Computed values

Compound, Symmetry, System, Method, Remark, Volume [Å³ per atom], experiment
ScLaO4, "Cm, monoclinic", -, r²SCAN, -, 13.0, -
Ir2InGa, P4/mmm, -, HSE12s, -, 15.1, -
Ga4AlN2As3, R3m, -, PET-OMat-S (machine-learned potential), -, 18.6, -
Au2Ag, I4/mmm, -, MACE-MPA-0 (machine-learned potential), -, 18.2, -
Zr2Ag2AlGa, P-6m2, -, GGA-PBEsol, doubtful: it relaxed to a cell whose proportions differ from the given one's by over 8%, 17.9, -
GaSiP, "R3m, rhombohedral", -, r²SCAN, -, 20.2, -
OsTi3, "Immm, orthorhombic", -, vdW-DF2, -, 16.7, -
Sc2Te, "I4/mmm, tetragonal", +1.5% biaxial strain in the (001) plane, GGA-PBEsol, -, 22.3, -
Li2SiN2, I4/mmm, -, AM05, -, 14.3, -
ordered CdGe0.5Sn1.5Se3, "C2/m, monoclinic", -, rev-vdW-DF2, -, 26.0, -
Sr2OBrI, "C2/m, monoclinic", -, GGA-PBEsol, -, 32.1, -
Zn3BeS4, "P-43m, cubic", -, r²SCAN, -, 18.2, -
Al2NP, R3m, -, BEEF-vdW, -, 15.3, -
PtFe, "P4/nmm, tetragonal", -, HSE06, doubtful: it relaxed to a cell whose proportions differ from the given one's by over 8%, 14.1, PtFe (P4/mmm): volume = 13.70 Å³/atom (diffraction)
MoZnO4, "I4_1/a, tetragonal", at 8 GPa, HSE06, -, 10.4, MoZnO4 (P-1) at ambient pressure: volume = 14.27 Å³/atom (diffraction)
ordered Cs0.5Rb0.5Al0.5Ga0.5S2, "C2, monoclinic", -, optB88-vdW, -, 29.2, -
BiGa4Sb3, "P-43m, cubic", -, PET-OMAD-S (machine-learned potential), -, 29.3, -
GaNiNb6, "Pm-3, cubic", -, PET-OMat-S (machine-learned potential), -, 17.1, -
CH2ClF, "P2_1, monoclinic", -, HSE06+D3, doubtful: two programs disagree under rVV10, 13.9, "volume = 13.39 Å³/atom (30 K, diffraction)"
MgRb2CsBr5, "Immm, orthorhombic", -, r²SCAN, -, 37.3, -
Cu5Ge, R32, +0.8% biaxial strain in the (0001) plane, GGA-PBEsol, -, 12.0, -
SnPb3STe3, "R3m, rhombohedral", +1% uniaxial strain along [0001], PET-OMAD-S (machine-learned potential), -, 30.9, -
ordered Cd0.5Hg0.25Zn0.25S0.75Se0.25, "Pm, monoclinic", -, CAM-B3LYP+SOC, -, 25.0, -
YNi2In4, I4/mmm, -, AM05, -, 19.0, -